Simulation summary

We ran DFT (r2SCAN) on monoclinic scandium(III) selenide (131) (C2/m) (outermost layer Sc2Se3, subsurface Sc2Se3) and found that its shift of the outer Sc atoms toward the vacuum, relative to the slab midplane is -0.17 Å.

We ran DFT (r2SCAN) on cubic HfTaCr4 (111) (F-43m) (outermost layer Hf, subsurface Cr) and found that its electron work function is 3.45 eV.

When the (10-10) surface of CaAgSb (P63mc) (ending in half a plane of Ca over AgSb) is calculated with r2SCAN+rVV10, the theoretical surface band gap is 0.26 eV.

We ran r2SCAN+rVV10 with HSE06 band edges on Ge on Sb's site in Sr5Al2Sb6 (Pnma) (site 8d at 0.17 0.56 0.17, in the growth that favours it most) (remark: further charges may be stable) and found that its formation energy for E_F in the middle of the band gap is 0.57 eV.

We ran DFT (r2SCAN) on the random-alloy phase of Cu2Zn0.5Fe0.5GeS4 (I-42m) and found that its ΔE_mix is -0.3 meV atom⁻¹, its mixing enthalpy interaction parameter is -0.009 eV per shared site, its spin magnetisation per atom is 0.00 μB/atom, its calculated density is 4.37 g cm⁻³ and its departure of the cell volume from Vegard's law (positive if larger) is -0.1 %.

When C vacancy in C2H9BKN (P21/c) (site 4e at 0.35 0.19 0.96, in equilibrium with the phases into which the crystal would decompose) is calculated with r2SCAN+rVV10 with HSE06 band edges, the E_form at the VBM (q = 0) is 0.45 eV and the E_form at the VBM (q = -2) is 10.96 eV.

We ran r2SCAN+rVV10 with HSE06 band edges on interstitial hydrogen (H_i) in monoclinic tellurium dioxide (C2/c) and found that its number of unpaired electrons (q = +1) is 0.00, its number of unpaired electrons (q = 0) is 1 and its number of unpaired electrons (q = -1) is 0.00.

When rhombohedral Na2Mn3Cl8 (0001) (R-3m) (outermost layer Na, subsurface 4 Cl) is calculated with r2SCAN+U, the shift of the outer Na atoms toward the vacuum, relative to the slab midplane is -0.65 Å.

We ran r2SCAN+rVV10 with HSE06 band edges on interstitial H in HgCd2SeS2 (Cmc21) and found that its transition level ε(+1/0) measured from the VBM is 1.38 eV and its transition level ε(+1/0) measured down from the CBM is 0.01 eV.

We ran r2SCAN+rVV10 on rhombohedral palladium monotelluride (R-3m) and found that its relaxation strain of the exfoliated layer is -2.0 %, its basal spacing of the crystal is 6.52 Å and its shortest interatomic distance between layers is 3.56 Å.

We ran r2SCAN with HSE06 band edges on carbon replacing oxygen (CO) in orthorhombic bismuth tungstate (Pca2_1) (Wyckoff 4a (0.23, 0.27, 0.85), at the chemical potential limit that most favors the defect) and found that its E_form at the VBM (q = +4) is -4.84 eV, its E_form at the VBM (q = +3) is -2.80 eV, its E_form at the VBM (q = +1) is 1.93 eV, its E_form at the VBM (q = 0) is 4.10 eV, its E_form at the VBM (q = -1) is 7.28 eV and its E_form at the VBM (q = -2) is 9.20 eV.

We ran DFT (r2SCAN) on YOF (Pnma) and found that its cell volume per atom is 13.0 Å³ per atom. Measurements on YOF (R-3m) find a volume of 13.10 Å³/atom (diffraction).

We ran r2SCAN+rVV10 on a self-trapped hole (STH) in rhombohedral indium monotelluride (R-3m) (remark: no self-trapped carrier was found) and found that its trapping energy E_trap is 0.00 eV.

We ran r2SCAN+rVV10 on orthorhombic RbH2SBr (Pmma) and found that its formation enthalpy is -0.87 eV atom⁻¹.

We ran r2SCAN with HSE06 band edges on a vacant hafnium site (VHf) in triclinic CeHf3O8 (P-1) (lattice site 2i, frac. coords [0.23, 0.71, 0.99]) (remark: further charges may be stable) and found that its zero-phonon line for electron capture in charge state -1 is 2.14 eV, its Franck–Condon shift for electron capture at charge -1 is 1.37 eV, its PL peak position for radiative electron capture by the -1 charge state is 0.76 eV and its PL band width W(300 K) for electron capture by the -1 state is 0.73 eV.

We ran r2SCAN+rVV10 on orthorhombic BaSrZnAs2 (010) (Cmc2_1) (outermost layer Ba, subsurface As) and found that its energy separation of unfilled surface states below the conduction-band bottom is 0.11 eV and its tensile surface stress τ averaged over in-plane directions is 0.5 N/m.

When the random-alloy phase of Nb0.733W0.267B (Cmcm) is calculated with DFT (r2SCAN), the formation enthalpy is -0.74 eV atom⁻¹.

We ran r2SCAN+rVV10 on triclinic Nb2S9 (P-1) and found that its cell volume per atom is 22.4 Å³ per atom.

We ran r2SCAN with HSE06 band edges on aluminum replacing silicon (AlSi) in triclinic BaY2Si2O7F2 (P-1) (lattice site 2i, frac. coords [0.27, 0.93, 0.22]) (remark: further charges may be stable) and found that its zero-phonon line for electron capture in charge state 0 is 5.48 eV, its Franck–Condon shift for electron capture at charge 0 is 1.61 eV, its average vibrational quantum for electron capture by a centre of charge 0 is 60 meV, its lower bound on the HR factor for electron capture at charge 0 is 27.0, its classical electron capture barrier for charge state 0 is 2.32 eV and its PL peak position for radiative electron capture by the 0 charge state is 3.87 eV.

We ran r2SCAN with HSE06 band edges on F on O's site in Lu4Zr3O12 (P1) (site 1a at 0.07 0.6 0.9) and found that its PL FWHM (300 K, hole capture, initial charge 0) is 0.65 eV.

We ran hybrid DFT (HSE06) on the yttrium–fluorine complex (YHf–FO) in m-hafnium oxide and found that its spin magnetic moment in the +1 charge state is 1 μ_B, its spin magnetic moment in the 0 charge state is 0 μ_B and its spin magnetic moment in the -1 charge state is 1 μ_B.

We ran hybrid DFT (HSE06) on monoclinic LuTa3O9 (10-1) (P2_1/m) (outermost layer Lu, subsurface 2 O, from the bulk band edges) and found that its ionization energy is 7.22 eV.

When interstitial La in rhombohedral LaAlO3 (R-3c) (in the growth that favours it most) is calculated with r2SCAN with HSE06 band edges, the formation energy for E_F in the middle of the band gap is 8.43 eV.

When the (100) surface of Na3SbO3 (I-43m) (ending in Na over 2 Na) is calculated with DFT (r2SCAN), the surface energy γ is 0.29 J m-2.